Pr4NiCd (F-43m): theory against experiment

Lattice constant a. Calculations give 14.05 Å with PBE. In the lab it is 13.902 Å (Guinier powder X-ray diffraction).